Calculated properties

Task: estimate the PET-OMAD-S (machine-learned potential) result for rock salt stannous telluride (Fm-3m, No. 225) (remark: without LO-TO splitting).
Answer: highest Γ-point phonon frequency 32 cm⁻¹
Experimentally, it has a zone-centre TO phonon of 25.8 cm⁻¹ (rock salt, 4 K).

Task: estimate the DFT (PBE) result for C2HfSi (R3m, No. 160) (-0.5% biaxial strain in the (0001) plane).
Answer: calculated minimum direct band gap 1.229 eV

Task: estimate the GW (G0W0 from PBEsol) result for zinc blende boron monoarsenide (at 5 GPa).
Answer: calculated band gap Eg 1.7 eV
When BAs (zincblende, F-43m) at ambient pressure is measured, the band gap is 1.82 eV.

Q: What does r2SCAN meta-GGA give for HgNa2O2 (I4/mmm, No. 139) (-4.5% biaxial strain in the (001) plane, other dimensions held)?
A: The conduction-band effective mass is 0.57 m0.

Q: What does DFT (PBEsol) give for SnSiO4 (I-4) (-3.6% uniaxial strain along [001], other dimensions held)?
A: The conduction-band effective mass is 0.58 m0.

Task: estimate the PET-OMAD-S (machine-learned potential) result for zinc-blende CdS (F-43m) (+4.5% biaxial strain in the (001) plane, other dimensions held).
Answer: E(ε) − E(0) 35.96 meV/atom and mean in-plane stress (negative in compression) 4.721 GPa

Task: estimate the PET-OMat-S (machine-learned potential) result for AuGaY (P6_3/mmc, No. 194).
Answer: minimum optical phonon frequency ω_min at the Γ point (imaginary modes negative) -35.57 cm⁻¹

Task: estimate the DFT (PBEsol) result for C3Hf2Nb2 (I4/mmm, No. 139).
Answer: C33 478.3 GPa, C44 130.0 GPa, VRH Poisson's ratio 0.260, longitudinal acoustic velocity (polycrystalline average) 6.323 km s⁻¹, transverse sound velocity vt of the polycrystalline aggregate 3.602 km s⁻¹ and Debye temperature derived from elastic moduli 505.9 K

Task: estimate the DFT (PBEsol) result for vacancy-ordered double perovskite Cs2PbCl6 (Fm-3m) (remark: without LO-TO splitting).
Answer: highest Γ-point phonon frequency 265 cm⁻¹

Task: estimate the r2SCAN meta-GGA result for cubic perovskite caesium cadmium fluoride (-1% biaxial strain in the (001) plane).
Answer: E(ε) − E(0) 1.893 meV/atom and mean in-plane stress (negative in compression) -1.390 GPa

Q: What does DFT-LDA give for rock salt burnt lime (Fm-3m, No. 225)?
A: The mh* (harmonic average over directions) is 0.818 m0.

Q: What does rigid-ion Morse (force field) give for α-quartz germanium(IV) oxide?
A: The minimum optical phonon frequency ω_min at the Γ point (imaginary modes negative) is 102.9 cm⁻¹.

Task: estimate the MACE-MPA-0 (machine-learned potential) result for GeTa (P6_3/mmc, No. 194).
Answer: formation energy per atom 0.4 eV/atom

Task: estimate the DFT (PBEsol) result for B3N2P (I-4m2, No. 119) (-1% biaxial strain in the (100) plane).
Answer: calculated minimum direct band gap 1.339 eV

Task: estimate the HSE06@PBE result for hexagonal diamond Si (P63/mmc) (at 2 GPa).
Answer: calculated minimum direct band gap 1.758 eV
Measurements on Si (phase not stated) at ambient pressure find a smallest direct gap of 3.4 eV (4 K).

Task: estimate the DFT (PBEsol) result for I2KNa (P4/mmm, No. 123).
Answer: Voigt–Reuss–Hill shear modulus 7.21 GPa, isotropic Young's modulus in the Voigt–Reuss–Hill (VRH) scheme 18.53 GPa, frequency of the highest optical mode at Γ in the computed cell 138.2 cm⁻¹, mixing enthalpy with respect to Fm-3m NaI and Fm-3m KI 28.94 meV/atom, VRH Poisson's ratio 0.285 and longitudinal acoustic velocity (polycrystalline average) 2.643 km s⁻¹

Task: estimate the DFT (PBEsol) result for half-Heusler AuScSn (at 1.5 GPa).
Answer: minimum optical phonon frequency ω_min at the Γ point (imaginary modes negative) 157.3 cm⁻¹, lattice thermal conductivity at 300 K, averaged over x, y and z 12.35 W/(m K) and mean phonon thermal conductivity κph at 300 K, excluding phonon-isotope scattering 12.48 W/(m K)
In experiments on AuScSn (F-43m) at ambient pressure, the thermal conductivity is 11 W/(m K) (polycrystal, 295 K, less the electrons' part, flash diffusivity with Dulong-Petit heat capacity).

Q: What does DFT (PBEsol) give for CsCl-type RuSi (Pm-3m) (-1.5% uniaxial strain along [110])?
A: The average volume per atom is 12 Å³ per atom.

Q: What does DFT (PBEsol) give for purple plague (gold dialuminide) (remark: without LO-TO splitting)?
A: The highest Γ-point phonon frequency is 265 cm⁻¹.

Q: What does DFT-LDA give for lead diselenide (PbSe2) (P4_2/mnm, No. 136)?
A: The formation energy per atom is 0.2 eV/atom.

Q: What does r2SCAN meta-GGA give for Al2CaGe2 (P-3m1, No. 164)?
A: The average volume per atom is 22 Å³ per atom.
Experiment gives it a volume of 21.68 Å³/atom (293 K, diffraction).

Task: estimate the DFT (PBEsol) result for 3R-calcium digermanide.
Answer: D(E) averaged from about 0.2 eV below to about 0.2 eV above EF 0.180 states/eV per atom, average vF 4.567 10⁵ m/s, intraband plasma frequency ωp (isotropic average) 2.247 eV, free-carrier plasma energy in the c direction 2.735 eV, direction-averaged ρλ 52.72 10⁻¹⁶ Ω m² and ab-plane ρ × λ 62.05 10⁻¹⁶ Ω m²

Task: estimate the r2SCAN meta-GGA result for CGeTi2 MAX phase (P6_3/mmc, No. 194) (at 6 GPa) (remark: doubtful).
Answer: D(E) averaged from about 0.2 eV below to about 0.2 eV above EF 0.376 states/eV per atom

Task: estimate the DFT (PBE) result for Ba3Li (Fm-3m, No. 225) (remark: doubtful: it includes the strain energy of another functional's geometry).
Answer: ΔE_mix vs. Im-3m Ba and Im-3m Li 133.0 meV/atom

Q: What does r2SCAN meta-GGA give for AuGeLa (P6_3mc, No. 186) (-1.5% biaxial strain in the (0001) plane)?
A: The a-axis length is 4.423 Å, the c-axis lattice parameter is 8.392 Å, the calculated density is 9.542 g/cm³, the average nearest-neighbor distance is 2.781 Å, the shortest Au nearest-neighbour distance is 2.564 Å and the first-shell Au bond distance (max.) is 2.564 Å.
Experimentally, unstrained AuGeLa (P63mc) has a = 4.462, c = 8.161 Å (diffraction).

Task: estimate the PET-OMat-S (machine-learned potential) result for Al2AsSb (P-4m2, No. 115) (at 2 GPa).
Answer: average volume per atom 26 Å³ per atom

Task: estimate the PBEsol+D3(BJ)+U result for STeZn2 (P-4m2, No. 115) (+1.5% biaxial strain in the (001) plane).
Answer: average volume per atom 22 Å³ per atom

Task: estimate the DFT (PBEsol) result for ZB gallium monoarsenide.
Answer: longitudinal acoustic velocity (polycrystalline average) 4.896 km s⁻¹, transverse sound velocity vt of the polycrystalline aggregate 2.854 km s⁻¹ and Debye temperature derived from elastic moduli 332.9 K
As measured, it has a longitudinal speed of sound of 5.09 km/s (298 K), a transverse speed of sound of 3.35 km/s (300 K) and a Debye temperature of 344 K (zincblende, 300 K).

Task: estimate the RPBE result for B2NP (P3m1, No. 156) (+5.4% shear strain between [11-20] and [1-100]).
Answer: E(ε) − E(0) 13.24 meV/atom and shearing stress 8.427 GPa

Q: What does PBE+SOC give for gold (Au) (Fm-3m, No. 225) (+1.5% biaxial strain in the (110) plane)?
A: The D(E) averaged from about 0.2 eV below to about 0.2 eV above EF is 0.295 states/eV per atom and the average vF is 12.96 10⁵ m/s.

Task: estimate the HSE06@PBE result for AlGaInP3 (P3m1, No. 156) (+2.4% uniaxial strain along [0001], other dimensions held).
Answer: calculated minimum direct band gap 1.817 eV

Q: What does DFT (PBEsol) give for zirconium silicon sulfide (ZrSiS) (P4/nmm, No. 129)?
A: The average volume per atom is 17 Å³ per atom.
As measured, it has a volume of 16.95 Å³/atom (diffraction).